Simulation summary

hybrid DFT (HSE06) run on MnCoFe (Pnma, #62), [010] axis strained uniaxially by +1% finished: calculated bandgap = 0.00 eV
r2SCAN0 run on ZnMgC (P4222, #93) finished: photon energy at which the absorption coefficient reaches 10 μm⁻¹ = 2.882 eV, optical reflectivity at a wavelength of 589 nm = 26.37 %, refractive index at a wavelength of 589 nm = 3.111, extinction coefficient κ (λ = 589 nm) = 0.004, refractive index at a wavelength of 193 nm = 2.437, extinction coefficient κ (λ = 193 nm) = 2.291
DFT (LDA) run on HfCu (Pm-3m, #221) finished: bulk modulus K = 167 GPa
SevenNet-0 (machine-learned potential) run on SrSbVO5 (P-1), -2% biaxial strain in the (100) plane finished: E_strain = 2.397 meV atom⁻¹, average in-plane normal stress (+ tensile, − compressive) = -1.238 GPa
DFT (r2SCAN) run on GaIn4B2P7 (Imm2, #44), biaxial ε_∥ = +3%, (010) plane finished: calculated bandgap = 0.60 eV
PET-OMAD-S+D3(BJ) (machine-learned potential) run on C5H4N2O2 (P21/m, #11), at 1 gigapascals finished: mean atomic volume = 8.8 A^3/atom [lab value: C5H4N2O2 (P21/m) at ambient pressure: volume = 10.17 Å³/atom (293 K, diffraction)]
DFT (PBEsol) run on ordered GaTe0.5Se0.5 (Ima2, #46), biaxial ε_∥ = +3%, (001) plane finished: E_strain = 8.441 meV atom⁻¹, average in-plane normal stress (+ tensile, − compressive) = 1.795 GPa
DFT (LDA) run on hanawaltite (Hg7O3Cl2), biaxial ε_∥ = -1%, (001) plane (remark: doubtful: it relaxed to a cell whose proportions differ from the given one's by over 8%) finished: E_strain = 0.967 meV atom⁻¹, average in-plane normal stress (+ tensile, − compressive) = -0.725 GPa
MACE-MPA-0 (machine-learned potential) run on InCu2Sm2 (Cmmm, #65) finished: polycrystalline shear modulus in the Voigt-Reuss-Hill approximation = 26.22 GPa, Hill Young's modulus E_H = 68.55 GPa, Poisson's ratio from the Hill-averaged bulk and shear moduli = 0.307, isotropic aggregate V_P = 3.440 km/s, polycrystalline transverse sound velocity = 1.816 km/s, θ_D from elastic constants = 213.6 K
MACE-MPA-0 (machine-learned potential) run on Ni7Co5 (Cmmm, #65) finished: bulk modulus K = 216 GPa
hybrid DFT (HSE06) run on WCa3O6 (P21/c, #14), at 4.5 gigapascals finished: calculated minimum direct band gap = 4.978 eV
DFT (r2SCAN) run on WTiSi2C4 (P3m1), P3m1 order with 40% unlike pairs finished: ΔE relative to the P3m1 ordered structure (20% unlike pairs) = 67.19 meV atom⁻¹